hexagonal BaPd3Au2 (P6/mmm, no. 191) | r²SCAN | calculated bandgap: 0.0 eV
orthorhombic CuAg (Pmmn, no. 59), at the lattice parameters of AuAg | HSE06 | calculated bandgap: 0.0 eV
antiperovskite Sr3NSb (Pm-3m, no. 221) | HSE06 | calculated bandgap: 0.9 eV [expt.: optical gap 1.15 eV (at an unstated temperature, by diffuse reflectance, on a powder)]
trigonal HgZn5S6 (P3m1, no. 156) | PBE0 | calculated bandgap: 2.7 eV
MgZn2O3 (P63mc) | HSE06 | calculated bandgap: 3.1 eV [expt.: MgZn2O3 (alloy, P63mc): band gap 3.99 eV (film, optical transmission)]
C6Br4O6Ru2 (C2/m) | HSE06+D3(BJ) | calculated bandgap: 3.5 eV
trigonal ZrMo2Te6 (P-31m, no. 162) | HISS | calculated bandgap: 0.0 eV
monoclinic NaK2Rb2F5 (C2/m, no. 12) | HSE06 | calculated bandgap: 7.9 eV
rock-salt InP, (110)-plane biaxial strain: +1% | LDA | calculated bandgap: 0.0 eV [expt.: unstrained InP (phase not stated): band gap 1.35 eV (direct, approximate)]
tetragonal Ti3W2Ru (P4/mmm, no. 123) | HSE06 | calculated bandgap: 0.0 eV
orthorhombic BeGePAs (I212121, no. 24), at the lattice parameters of BeSnPAs | r²SCAN | calculated bandgap: 1.1 eV
monoclinic Cs2RbNbSe3Te (Cm, no. 8) | LDA | calculated bandgap: 1.7 eV